Zn4As3P5 in P1, no. 1 | PET-OMat-S+D3(BJ) (machine-learned potential) | E_form: -0.1 eV atom⁻¹
Sn2W in Fddd, no. 70 | DFT (PBEsol) | E_form: 0.1 eV atom⁻¹
Ni8Co3 in C2/m, no. 12 | SevenNet-l3i5 (machine-learned potential) | E_form: 0.0 eV atom⁻¹
Cd2Zn2S2SeTe in Aem2, no. 39 | PBEsol+D3(BJ) | E_form: -0.6 eV atom⁻¹
CaVSe3 in Pnma | OFR2 (remark: doubtful: it includes the strain energy of another functional's geometry) | E_form: -1.2 eV atom⁻¹
Sc2O3 in Pbca | DFT (r2SCAN) | E_form: -3.8 eV atom⁻¹ [measured: Sc2O3 (Ia-3): formation enthalpy = -455.4 kcal/mol (298 K)]
Mn2NbZr in I4_1/amd, no. 141, spins ferromagnetic | BEEF-vdW (remark: doubtful: it includes the strain energy of another functional's geometry) | E_form: -0.1 eV atom⁻¹
NbBiBa2O6 in P-1, no. 2 | DFT (r2SCAN) (remark: doubtful: it includes the strain energy of another functional's geometry) | E_form: -2.7 eV atom⁻¹
Nb2S5 in C2/m, no. 12 | DFT (r2SCAN) | E_form: -0.8 eV atom⁻¹
Nd2NiO4 in I4/mmm | DFT (r2SCAN) | E_form: -2.8 eV atom⁻¹
Bi4Pt4Ti3 in I-42m, no. 121 | DFT (PBEsol) | E_form: -0.5 eV atom⁻¹
SnAlPd in R3m, no. 160 | DFT (LDA) (remark: doubtful: it includes the strain energy of another functional's geometry) | E_form: -0.3 eV atom⁻¹
Sn2PbSrO6 in P4/nbm, no. 125 | DFT (r2SCAN) | E_form: -2.1 eV atom⁻¹
IrY6S12 in R-3, no. 148 | DFT (r2SCAN) | E_form: -1.8 eV atom⁻¹
molybdenum(IV) telluride (MoTe2) in P6_3mc, no. 186 | r²SCAN+rVV10 | E_form: -0.1 eV atom⁻¹ [measured: MoTe2 (P21/m): formation enthalpy = -84 kJ/mol, or -0.2902 eV/atom (powder, 298.15 K, quoted from O'Hare and Hope)]
CsNiF3 in Pm-3m | DFT (r2SCAN) (remark: not the ground state) | E_form: -2.5 eV atom⁻¹